First-principles data

compound  symmetry  case  experiment  method  remark  result
Gd3Ni3IrGa2  No. 74  -  -  r²SCAN  the magnetic order is undecided  net magnetic moment 2.42 μB per atom
YFe4B8  No. 69  treated as non-magnetic  -  r²SCAN  -  calculated band gap 0.00 eV
BaGdCuTe3  No. 63  -  -  r²SCAN  -  bulk modulus 38 GPa
VCoB  No. 62  -  -  PBE  -  volume 9.5 Å³ per atom
Gd3Ag2AuAl3  No. 189  -  -  r²SCAN  -  volume 21.5 Å³ per atom
α-B2O3  P3121  -  volume 9.05 Å³/atom (diffraction)  r²SCAN+rVV10  -  volume 8.9 Å³ per atom
CuHgSeI  No. 7  -  -  r²SCAN+rVV10  -  formation energy -0.17 eV per atom
YCuGe  P63mc  -  -  PBE  -  formation energy -0.71 eV per atom
CaGaSiH  P3m1  -  -  PBE  -  net magnetic moment 0.00 μB per atom
Cs2BaSnF6  R3  -  -  HSE06  -  calculated least direct gap 5.56 eV
Fe3CrO6  R3  -  -  r²SCAN  -  density 5.30 g/cm³; energy above competing phases 8 meV/atom; cohesive energy 5.32 eV/atom
KZr2Ge2Te2  No. 139  -  -  r²SCAN  -  bulk modulus 55 GPa
MgB2C2  No. 58  -  -  HSE06  -  calculated band gap 2.24 eV
CrPuO6  No. 84  -  -  r²SCAN+U  the magnetic order is undecided  largest atomic moment 1.60 μB; magnetisation 0.16 T; lead of parallel spins over the best other order 0.0 meV per magnetic atom
Th2CF2  No. 166  -  -  the learned potential PET-MAD, at its own relaxed structure and not DFT's  -  volume, as a learned potential alone relaxes it 17.60 Å³ per atom; formation energy, as a learned potential alone relaxes it -2.480 eV per atom; energy above rivals, as a learned potential alone relaxes it -5 meV per atom
KCaCrF6  R3  -  -  r²SCAN+U  -  volume 15.7 Å³ per atom
BaAg2SnS4  I222  -  band gap 1.77 eV (orthorhombic, single crystal)  HSE06  -  calculated band gap 1.44 eV
CeFeSi2  No. 63  -  -  PBE  -  bulk modulus 126 GPa
Cs2NiPdF6  No. 123  -  -  r²SCAN+U  -  formation energy -2.36 eV per atom
BaZnGe2Se6  P1  -  -  PBEsol  -  net magnetic moment 0.00 μB per atom
BaLa2S4  No. 122  -  -  HSE06, on the structure from r²SCAN+rVV10, of the electrons alone, at long wavelengths  -  refractive index in HSE06 2.505; birefringence in HSE06 0.025
Hf3Ni3Sb2As2  No. 199  -  -  r²SCAN  -  net magnetic moment 0.00 μB per atom
AgSeS3  No. 5  -  -  PBE  -  net magnetic moment 0.00 μB per atom
URuAs2  P4/nmm  -  -  r²SCAN  -  volume 19.3 Å³ per atom